Computed values

[r²SCAN+D4] barite-type PbSO4: lattice constant a = 8.437 Å, lattice constant b = 5.388 Å, lattice constant c = 6.946 Å [measured: a = 8.48 Å (synchrotron powder XRD, on the paper's own axes)]
[rev-vdW-DF2] C15 Ir2Sc (space group Fd-3m, No. 227): lattice constant a = 7.367 Å [measured: a = 7.347 Å (C15)]
[vdW-DF2] AuAgTe4 (space group P2/c, No. 13): lattice constant a = 9.453 Å, lattice constant b = 4.849 Å, lattice constant c = 10.678 Å, cell angle β = 124.05 degrees [measured: b = 4.478 Å (X-ray structure refinement, on the paper's own axes)]
[MS2] h-MnLuO3 (space group P63cm, No. 185): lattice constant a = 5.992 Å, lattice constant c = 11.406 Å [measured: a = 6.042, c = 11.37 Å (hexagonal)]